Computed values

* Cu4 Ti3 in I4/mmm, no. 139: MACE-MPA-0 (machine-learned potential) formation energy -0.13 eV/atom; vs observed: formation enthalpy -68 kJ/mol (calorimetry)
* Al3 Hf3 Pd2 in P-62m, no. 189: DFT-PBEsol cell volume per atom 17.9 Å³/atom
* Ni2 Pt1 Ta1 in P4/mmm, no. 123: SevenNet-l3i5 (machine-learned potential) softest optical mode frequency at q = 0 (negative if unstable) 46.52 cm^-1
* C2 V2 Zr1 in R-3m, no. 166: DFT-r2SCAN N(E) within ~0.2 eV of E_F 0.376 states/eV per atom
* Na2 S1 Se1 in P6_3mc, no. 186, +0.8% biaxial strain in the (10-10) plane: DFT-HSE06 electron effective mass 0.42 mₑ
* Mg6MnO8 in Fm-3m, +1% uniaxial strain along [001], other dimensions held: DFT-PBEsol (remark: doubtful: the differences between the cells may be largely numerical noise or rounding) atomic orbital magnetic moment (most magnetic element) -0.016 μB
* ε-Ti2N in P42/mnm, -4.5% uniaxial strain along [001], other dimensions held: AM05 N(E) within ~0.2 eV of E_F 0.461 states/eV per atom, total energy per atom referenced to zero strain 39.25 meV atom⁻¹, σ (uniaxial, tension positive) -23.98 GPa
* CsRbH2 in P4/mmm: GW (G₀W₀@PBE) computed lowest direct band-gap energy E_dir 4.841 eV
* Fe1 Mg1 Mn1 V1 in P4/nmm, no. 129: r²SCAN+rVV10 (remark: doubtful) magnetization M 1.05 Bohr magnetons per atom
* Co4 Ni4 Pd4 Pt1 in I4/m, no. 87: EAM (force field) cell volume per atom 12.6 Å³/atom
* C3HClTe3 in P2_1/c, no. 14, at 4 GPa: r²SCAN+D3(BJ) electron effective mass 0.68 mₑ
* AuGaBrI3 in P1: PET-OMat-S+D3(BJ) (machine-learned potential) cell volume per atom 36.2 Å³/atom
* In3 Ni1 Pd2 in P3m1, no. 156: SevenNet-l3i5 (machine-learned potential) softest optical mode frequency at q = 0 (negative if unstable) 36.06 cm^-1
* wolframite-type ZnWO4, +1% biaxial strain in the (010) plane: DFT-PBEsol cell volume per atom 11.1 Å³/atom; vs observed: unstrained ZnWO4 (P2/c): volume 11.03 Å³/atom (diffraction)
* Br2 Ge1 La2 in P-3m1, no. 164: vdW-DF-C09 softest optical mode frequency at q = 0 (negative if unstable) 71.89 cm^-1
* TaWB in P4/mbm: HISS (remark: without LO-TO splitting) highest Γ-point phonon frequency 614 cm^-1
* Pb1 Y1 Zn1 in P6_3/mmc, no. 194, -2.25% biaxial strain in the (11-20) plane: DFT-r2SCAN N(E) within ~0.4 eV of E_F 0.167 states/eV per atom, total energy per atom referenced to zero strain 9.921 meV atom⁻¹, average in-plane stress (tensile positive) -3.022 GPa
* Cl3 Co1 Tl1 in P6_3/mmc, no. 194, spins up-down-up-down: DFT-r2SCAN largest atomic spin magnetic moment 2.511 μB
* Ag4 Au2 Mn2 Pd3 in C2/m, no. 12, spins alternating (001) planes: DFT-PBEsol cell volume per atom 15.6 Å³/atom
* C5 Nb1 Si3 W1 in P3m1, no. 156: DFT (LDA) computed bandgap energy 0.00 eV
* Cr1 Ni3 in Pmmm, no. 47: DFT-PBEsol longest Ni bond length in the first coordination shell 2.468 angstrom
* C1 Hf1 N3 Ti3 in P4/mmm, no. 123, +3% uniaxial strain along [110]: DFT-r2SCAN lattice parameter along the a axis 4.384 angstrom, unit-cell parameter c 4.351 angstrom, calculated density 7.473 g cm⁻³, mean NN distance 2.175 angstrom, minimum first-shell distance around Hf 2.175 angstrom, longest Hf bond length in the first coordination shell 2.192 angstrom
* Ge3 Mo1 Zr4 in I4/mcm, no. 140: PET-MAD-S 1.6 (machine-learned potential) (remark: without LO-TO splitting) highest Γ-point phonon frequency 267 cm^-1
* Bi1 F5 Ni1 in C2/c, no. 15, spins parallel: DFT-r2SCAN magnetization M 0.29 Bohr magnetons per atom